monoclinic Ni$_{3}$Sn$_{4}$ in #12, -0.5% [010] uniaxial strain by PBE → calculated band gap 0.00 eV [experiment: unstrained Ni3Sn4 (C2/m): band gap = 0 eV (metallic, no gap)]
hexagonal delafossite CuScO$_{2}$, biaxially strained by -3% in the (0001) plane by HSE06 → calculated band gap 3.60 eV [experiment: unstrained CuScO2 (3-layer polytype, R-3m): optical gap = 3.88 eV (powder, UV-vis absorption spectra)]